We ran DFT-PBE on a freestanding sheet of SnSeTe and found that its lattice constant a is 3.971 Å, its lattice constant b is 6.943 Å, its mean distance to the nearest neighbour is 2.816 Å, its height between the outermost atoms is 3.595 Å and its mean distance from Se to its 3 nearest neighbours is 2.758 Å.

We ran DFT-r2SCAN on a sheet of BiSbS2Te and found that its theoretical band gap is 1.41 eV.

When a freestanding sheet of monoclinic PdZrWS$_{6}$ [No. 8] (1 layer) is calculated with PBE+D3(BJ), the density of states within about 0.2 eV of the Fermi level is 0.227 states/eV per atom.

When a sheet of BaFI is calculated with DFT-PBEsol, the mean in-plane Young's modulus of the sheet is 38.68 N/m.

We ran PW91 on tetragonal ordered Ga$_{0.5}$Al$_{0.5}$P [No. 115] and found that its volume is 21.0 Å³/atom.

We ran TPSS on Mg6SiSn2 [Immm] and found that its volume is 24.6 Å³/atom.

When S-site Br ($\mathrm{Br_{S}}$) (3-fold site) in monoclinic Sb$_{2}$S$_{3}$ [No. 12] (1 in 18) is calculated with PBE+D3(BJ) (remark: doubtful: the moment doesn't fit the electron count, so bands are partly filled on this k-mesh), the net spin moment of the cell is 0.639 μB and the largest spin moment on one atom is 0.130 μB.

We ran PW91 on a (010)-cut slab of HfNi (about 15 Å thick, with Ti for the outermost Hf) and found that its density of states within about 0.2 eV of the Fermi level is 0.922 states/eV per atom.

We ran DFT-PBE on the (11$\bar{2}$0) surface of rhombohedral ordered Ga$_{0.6}$Al$_{0.4}$As$_{0.4}$Sb$_{0.6}$ [No. 160] (6.4 Å film) and found that its surface energy is 0.52 J/m2.

When a (110) film of Li (about 11 Å thick, with Cd for the outermost Li) is calculated with DFT-r2SCAN, the theoretical band gap is 0.00 eV.

When neutral antisite Pt on the Te sublattice ($\mathrm{Pt_{Te}}$) in rhombohedral Y$_{2}$Pt$_{2}$SiTe [No. 160] (24-atom cell, from the pure elements) is calculated with DFT-PBEsol, the formation energy is 1.90 eV.

We ran DFT-r2SCAN on hexagonal Cu$_{6}$PtNi [No. 187] and found that its theoretical band gap is 0.00 eV.

We ran PET-MAD-S 1.6+D3(BJ) (machine-learned potential) on the (10$\bar{1}$0) surface of 4H-SiC (8.1 Å film, hydrogen-capped) and found that its surface energy relative to the bulk and H2 molecules is 0.290 J/m².

We ran DFT-PBE on the (1 0 0) surface of tetragonal LaSbOSe$_{2}$ [No. 129] (4.1 Å film) and found that its mean distance to the nearest neighbour is 2.468 Å, its distance between the film's outermost nuclei is 4.063 Å and its shortest distance between two atoms is 2.302 Å.

We ran PBE+D3(BJ) on Si-site B ($\mathrm{B_{Si}}$) (site 2 of 2) in monoclinic ordered Ge$_{0.25}$Si$_{0.75}$O$_{2}$ [No. 5] (1 in 6) and found that its net spin moment of the cell is 1 μB and its largest spin moment on one atom is 0.246 μB.

When the (1 0 0) surface of orthorhombic ordered InP$_{0.4}$As$_{0.4}$Sb$_{0.2}$ [No. 44] (4.4 Å film) is calculated with DFT-PBE, the mean distance to the nearest neighbour is 2.590 Å, the distance between the film's outermost nuclei is 3.371 Å and the shortest distance between two atoms is 2.514 Å.

We ran DFT-PBE on C-site N ($\mathrm{N_{C}}$) (site 1 of 6) in trigonal NbSiC$_{2}$ [No. 156] (1 in 18) and found that its lattice constant a is 3.212 Å, its lattice constant c is 16.50 Å, its mean distance from the doped site to its 4 nearest neighbours is 1.975 Å and its change in volume per atom is -0.547 %.

We ran DFT-r2SCAN on orthorhombic SnPb$_{3}$CGe$_{3}$ [No. 38] and found that its formation energy is 0.58 eV/atom.

We ran DFT (LDA) on the (110) surface of L10 NiPt [P4/mmm] (9.6 Å film) and found that its density of states within about 0.2 eV of the Fermi level is 1.700 states/eV per atom, its spin polarisation near the Fermi level is -55.29 % and its largest spin moment on one atom is 0.829 μB.

When a freestanding sheet of ordered Hf$_{0.25}$Zr$_{0.75}$S$_{0.5}$SeTe$_{0.5}$ is calculated with rev-vdW-DF2, the formation energy is -1.24 eV/atom.

When L1₁-ordered PtCu is calculated with MEAM (force field), the volume is 13.8 Å³/atom.

We ran DFT-r2SCAN on Pt-site Pb ($\mathrm{Pb_{Pt}}$) (next to 12 Pt) in cubic Pt$_{7}$Au [No. 225] (1 in 28) and found that its density of states within about 0.4 eV of the Fermi level is 1.077 states/eV per atom.

We ran r²SCAN+D3(BJ) on CaLi2 [I41/amd] and found that its volume is 27.7 Å³/atom. Experimentally, CaLi2 (Fd-3m) has a volume of 28.94 Å³/atom (diffraction).

When the (1 1 0) surface of orthorhombic Fe$_{3}$CoNi$_{2}$ [No. 47] (8.2 Å film) is calculated with DFT-PBE, the work function is 4.86 eV.

We ran DFT-PBEsol on the (1 1 0) surface of rock-salt HfN [No. 225] (4.8 Å film) and found that its surface energy is 3.13 J/m2.

We ran DFT-PBE on the (100) surface of HfZrO4 [I-4m2] (8.0 Å film) and found that its electron affinity is 2.79 eV.

When the (1 0 0) surface of monoclinic HfZr$_{2}$N$_{3}$ [No. 12] (20.6 Å film) is calculated with DFT-PBEsol, the work function is 2.49 eV.

When the (1 0 0) surface of orthorhombic Ni$_{3}$Sn [No. 59] (6.3 Å film) is calculated with MACE-MPA-0 (machine-learned potential), the surface energy is 1.49 J/m2.

We ran DFT-PBEsol on the (11$\bar{2}$0) surface of trigonal YScAlN$_{3}$ [No. 156] (8.0 Å film) and found that its ionization potential is 3.21 eV.

We ran DFT (LDA) on neutral interstitial Co ($\mathrm{Co_{i}}$) in cubic MgCo$_{2}$S$_{4}$ [No. 227] (28-atom cell) (remark: doubtful: the moment doesn't fit the electron count, so bands are partly filled on this k-mesh) and found that its net spin moment of the cell is 0.820 μB and its largest spin moment on one atom is 0.498 μB.

We ran DFT-PBEsol on Al-site In ($\mathrm{In_{Al}}$) in layered hexagonal AlN [No. 194] (1 in 16) and found that its lattice constant a is 3.328 Å, its lattice constant c is 4.213 Å, its mean distance from the doped site to its 5 nearest neighbours is 2.132 Å and its change in volume per atom is 3.420 %.

When neutral antisite Si on the C sublattice ($\mathrm{Si_{C}}$) in orthorhombic TaSiCSn [No. 25] (32-atom cell) is calculated with DFT-PBEsol, the density of states within about 0.4 eV of the Fermi level is 0.363 states/eV per atom.